Calculated properties

Be5LiNOF12 (P1, no. 1) was studied in HSE06+D3, where its ΔEf equals -2.88 eV/atom. Experiment gives VO (Fm-3m) a volume of 8.74 Å³/atom (diffraction). Within r2SCAN, VO (R-3, no. 148) is found to have a V/N of 10.1 Å3/atom. Within r2SCAN, the (11-20) surface of W2Hf3Si3B (P6_3/mcm, no. 193) is found to have a work function Φ of 4.28 eV. CsLiS (P4/nmm) was studied in GW (G₀W₀@r2SCAN), where its calculated energy gap equals 4.49 eV. CoTlAsO4 (P2_1, no. 4) was studied in r2SCAN+U, where its density ρ equals 5.89 g/cm3 and its decomposition energy (negative if stable) equals -9 meV atom⁻¹. Mn2CoKO6 (P-1, no. 2) was studied in r2SCAN+U, where its density ρ equals 4.48 g/cm3 and its decomposition energy (negative if stable) equals 45 meV atom⁻¹. ordered Cs1.5Rb0.5PbSi (I-4c2, no. 120) was studied in r2SCAN, where its ΔEf equals -0.25 eV/atom. Within r2SCAN, Pt2La2O7 (Fd-3m, no. 227) is found to have a ΔEf of -2.08 eV/atom.